compound; symmetry; functional; average volume per atom [Å³/atom]; experiment
SnGeSi2O8; Immm; GGA-PBEsol; 9.3; -
emplectite (CuBiS2); -; PET-OMAD-S (machine-learned potential); 21.2; volume = 21.85 Å³/atom (diffraction)